Computed values

We ran r2SCAN on magnetoplumbite-type strontium hexagallate(10-11) (Sr termination above 2 O, 3 O (out of 5 O), 3 Ga (out of Ga3O2), 2 Ga (out of Ga2O2), GaO4 (out of Ga2O4) and 2 O and, on the other side, Ga (out of Ga2O4) termination above 2 O (out of Ga2O2), 2 O (out of Ga3O2), 2 O (out of 5 O) and 2 Ga) and found that its averaged surface energy E_surf is 1.81 J/m2 and its mean direction-averaged surface stress (tensile positive) is 0.2 N/m.
When vacancy-ordered double perovskite rubidium hexabromopalladate(331) [Fm-3m] (2 Br (out of RbBr3) termination above RbBr (out of RbBr3) and Pd, from the bulk band edges) is calculated with HSE06, the CBM depth below vacuum is 5.88 eV.
When a random alloy of V0.5Ti1.5O3 [C2/c] is calculated with r2SCAN+U (remark: The cell didn't keep the structure that is given, since the atoms of one kind of site moved 0.10 Å together, so its values are those of a distorted form), the formation energy per atom is -3.01 eV atom⁻¹.
We ran r2SCAN with HSE06 band edges on a Li_{Mg} center in orthoenstatite-type magnesium metagermanate (site 8c at 0.16 0.12 0.51, in the growth that favours it most) (remark: further charges may be stable) and found that its defect formation energy at mid-gap is 0.87 eV.
We ran HSE06 on TiTeSe4 [C2/m] and found that its calculated monolayer band gap is 0.69 eV.
We ran DD-RSH-CAM on Se vacancy in MgZnSe2 [Pmc21] (site 2a at 0 0.17 0.38) and found that its (2+/0) transition level above the valence band is 2.20 eV, its (2+/0) transition level below the conduction band is 1.59 eV, its (0/-) acceptor level above the valence band is 3.51 eV, its (0/-) acceptor level below the conduction band is 0.29 eV, its (-/2-) double acceptor level above the valence band is 3.77 eV and its (-/2-) double acceptor level below the conduction band is 0.03 eV.
When Hf on Sc's site in CuScHfS4 [Imma] (in the growth that favours it most) is calculated with r2SCAN with HSE06 band edges (remark: further charges may be stable; Its formation energy is below zero at every Fermi level, so either the crystal takes up this defect in bulk, or a competing phase that would limit it isn't listed), the formation energy E_f of the defect with charge +1 for a Fermi level at the top of the valence band is -1.10 eV and the formation energy E_f of the defect with charge 0 for a Fermi level at the top of the valence band is -0.21 eV.
When Ba2Gd2O5 [P4mm] is calculated with r2SCAN, the cell volume per atom is 18.9 Å³ per atom.
When Zr on Y's site in tetragonal YNbO4 [I41/a] is calculated with r2SCAN with HSE06 band edges (remark: further charges may be stable), the unpaired electron count at charge +1 is 0.00 and the unpaired electron count at charge 0 is 1.
When S on O's site next to a vacancy of O in α-quartz SiO2 [P3221] is calculated with r2SCAN (remark: S_O–v_O(-2) has rearranged away from the named sites; the host may rearrange around S_O–v_O(-2)), the (-/2-) double acceptor level above the valence band is 6.94 eV.
We ran HSE06 on the (P_{C}–Mg_{C}) defect complex in diamond (carbon) and found that its E_bind (energy released on pairing) for Mg_{C}^{0} + P_{C}^{+} → (Mg_{C}-P_{C})^{+} is 1.59 eV, its E_bind (energy released on pairing) for Mg_{C}^{-} + P_{C}^{+} → (Mg_{C}-P_{C})^{0} is 1.50 eV and its E_bind (energy released on pairing) for Mg_{C}^{2-} + P_{C}^{+} → (Mg_{C}-P_{C})^{-} is 1.42 eV.
When a H_{i} center in HfAg3F7 [Cm] (in the growth that favours it most) is calculated with r2SCAN with HSE06 band edges (remark: further charges may be stable), the formation energy E_f of the defect with charge +1 for a Fermi level at the top of the valence band is -0.90 eV and the formation energy E_f of the defect with charge -1 for a Fermi level at the top of the valence band is 4.18 eV.
When the (010) surface of Sr2Sn(Se4)(OH)6·6H2O [P-1] (ending in H over half a plane of O and H) is calculated with r2SCAN+rVV10, the surface energy γ is 0.32 J/m2.
When the (102) surface plane of bandylite (CuBO4H4Cl) (half a layer of H termination above O (out of OH), half a layer of Cu2O2H2Cl2, H (out of OH), BO, O, half a layer of H and 2 H) is calculated with r2SCAN, the surface energy γ is 0.30 J/m2.
When V4SrO9(001) [P4/n] (Sr termination above 4 O and 4 V, from the bulk band edges) is calculated with HSE06, the ionisation energy is 4.71 eV.
We ran r2SCAN+rVV10 on the (110) surface of AgGaTe2 [I-42d] (ending in Te over AgGa) and found that its surface energy γ is 0.40 J/m2.
We ran r2SCAN on Al2Li3(0001) [R-3m] (half a layer of Li termination above Li and Al) and found that its vacuum work function is 2.81 eV.
When AlGa2PtLa(011) [Imm2] (half a layer of La termination above Al and, on the other side, half a layer of La termination above Ga) is calculated with r2SCAN, the averaged surface energy E_surf is 1.41 J/m2 and the mean direction-averaged surface stress (tensile positive) is 1.1 N/m.
We ran r2SCAN+U on cubic FeBaO3 [Pm-3m] and found that its net magnetization is 0.80 μB per atom. In experiments on it, the saturation moment per atom is 0.7 μB (cubic perovskite, powder, in a saturating field, magnetisation).
When the (Ti_{Si}–C_{Si}) defect complex in β-silicon nitride is calculated with HSE06 (remark: another spin is within 0.1 eV), the magnetic moment (q = -2) is 0 Bohr magnetons.
When C on O's site next to Si on Zr's site in monoclinic ZrO2 [P21/c] is calculated with HSE06, the (4+/3+) transition level above the valence band is 2.78 eV, the (4+/3+) transition level below the conduction band is 2.43 eV, the (3+/2+) triple donor level above the valence band is 2.81 eV, the (3+/2+) triple donor level below the conduction band is 2.40 eV, the (2+/2-) transition level above the valence band is 3.44 eV and the (2+/2-) transition level below the conduction band is 1.77 eV.
When Rh2CeP2(001) [P4/nmm] (half a layer of P termination above Ce and, on the other side, half a layer of P termination above 2 Rh) is calculated with r2SCAN, the averaged surface energy E_surf is 1.53 J/m2 and the mean direction-averaged surface stress (tensile positive) is -0.2 N/m.
We ran r2SCAN on the (001) surface of GaRuO4 [P21/c] (ending in 2 O over GaRu, from the bulk band edges) and found that its ionisation energy is 6.55 eV.
We ran r2SCAN+rVV10 on U2O3Br4 [C2/m] and found that its E_above_hull is 35 meV/atom, its cohesive energy per atom is 5.34 eV atom⁻¹, its theoretical density is 5.48 g/cm^3 and its heat of formation with spin-orbit effects included is -2.431 eV atom⁻¹.
When F on Te's site in Cu2MgSnTe4 [I-42m] is calculated with r2SCAN+rVV10 with HSE06 band edges (remark: further charges may be stable), the ZPL position for electron capture by a center of charge +1 is 0.52 eV, the lattice relaxation energy for electron capture by the +1 charge state is 0.45 eV, the avg. phonon energy (e⁻ capture at q = +1) is 16 meV, the lower bound on the Huang–Rhys factor S for electron capture in charge state +1 is 29.2 and the configuration-coordinate crossing-point barrier for electron capture by the +1 charge state is 0.00 eV.
When the (101) surface of Ba(OH)I [Pnma] (ending in I over H, from the bulk band edges) is calculated with r2SCAN+rVV10, the CBM depth below vacuum is 1.46 eV.
We ran r2SCAN on a disordered solid solution of Ca2Ru1.5Sb0.5O7 [Fd-3m] and found that its cell volume per atom is 12.2 Å³ per atom.
We ran HSE06 on HfCrAgS4(001) [Imma] (2 S termination above 2 Hf, from the bulk band edges) and found that its CBM depth below vacuum is 4.56 eV.
When ordered Ga0.5Al0.5N(010) [Pmc2_1] (GaN termination above AlN, from the bulk band edges) is calculated with r2SCAN, the ionisation energy is 6.22 eV.
We ran r2SCAN+rVV10 on AlCa3Sb3(100) [Pnma] (Sb termination above Ca) and found that its surface energy γ is 0.59 J/m2.
When the (V_{In}–Zn_{In}) defect complex in bixbyite indium oxide is calculated with PBE0 (remark: the host may rearrange around Zn_In–v_In(+1); the host may rearrange around Zn_In–v_In(0)), the (+/0) donor level above the valence band is 1.15 eV.
When a disordered solid solution of ZnAl1.5V0.5O4 [I4_1/amd] is calculated with r2SCAN+U, the mixing enthalpy is 11.8 meV/atom, the mixing enthalpy interaction parameter is 0.220 eV per shared site, the theoretical density is 4.76 g/cm^3 and the deviation from Vegard's law, (V − V_Vegard)/V_Vegard is 0.3 %.